{"formula": "hexagonal K₂Cu₃Se₃ (potassium copper selenide)", "sg": "P6₃/mcm", "case": "(101̄0) face", "xc": "r²SCAN+rVV10", "vacuum work function [eV]": 3.84}
{"formula": "tetragonal CuAlO₂ (copper aluminum oxide)", "sg": "I4̄m2", "xc": "r2SCAN", "compression modulus [GPa]": 133, "observed": "CuAlO2 (R-3m): bulk modulus 200 GPa (high-pressure X-ray diffraction)"}